Task: estimate the r²SCAN result for trigonal Ta2Ca4O9 (#165).
Answer: mean atomic volume 13 Å³ per atom

Task: estimate the HSE06 result for rhombohedral BiTmO3 (#161).
Answer: mean atomic volume 16 Å³ per atom

Q: What does r²SCAN give for cubic CeB6 (cerium hexaboride) (#221)?
A: The mean atomic volume is 10 Å³ per atom.
Experimentally, it has a volume of 10.16 Å³/atom (338 K, diffraction).

Task: estimate the r²SCAN result for Ce3Bi2S (P-3m1).
Answer: mean atomic volume 31 Å³ per atom

Task: estimate the r2SCAN+rVV10 result for trigonal Bi3Te2Se (#164).
Answer: mean atomic volume 33 Å³ per atom

Task: estimate the r²SCAN result for cubic TaAlSrBaO6 (#216).
Answer: mean atomic volume 12 Å³ per atom

Q: What does r²SCAN give for trigonal Al2GaP3 (#156)?
A: The mean atomic volume is 20 Å³ per atom.

Task: estimate the r²SCAN result for rhombohedral Zn2Sr7S8 (#166) (ISPIN = 1).
Answer: mean atomic volume 26 Å³ per atom